Within DFT (PBE), PtHg4 (space group Im-3m) is found to have a volume of 26.0 Å³/atom. In experiments on it, the volume is 23.67 Å³/atom (diffraction).